| Formula | Symmetry | Case | measured | Method | Atomic volume [Å³ per atom] |
|---|---|---|---|---|---|
| GeSiC₂ | P4̄m2 | +1% uniaxial strain parallel to [001] | - | PET-MAD-S 1.6 (machine-learned potential) | 11.2 |
| half-Heusler HfNiSn | F-43m | - | volume 18.76 Å³/atom (diffraction) | GGA-PBE | 19.1 |
| antifluorite Na₂Se | Fm3̄m | +1% (110) biaxial strain | unstrained Na2Se (Fm-3m): volume 26.31 Å³/atom (diffraction) | GGA-PBEsol | 26.3 |
| Heusler ScAu₂Al | - | - | - | GGA-PBEsol | 17.2 |
| ScAuSn | P6₃/mmc | - | ScAuSn (F-43m): volume 22.04 Å³/atom (diffraction) | r²SCAN | 20.8 |
| CuAu-ordered GaAlAs₂ | - | -3.6% uniaxial strain parallel to [001] | - | PBE+D3(BJ) | 22.7 |
| Ag₃Al | Fm3̄m | - | - | EAM (force field) | 17.7 |
| rocksalt CaO | - | -1.6% uniaxial strain parallel to [111] | unstrained CaO (Fm-3m): volume 13.94 Å³/atom (298 K, diffraction) | GGA-PBEsol | 13.5 |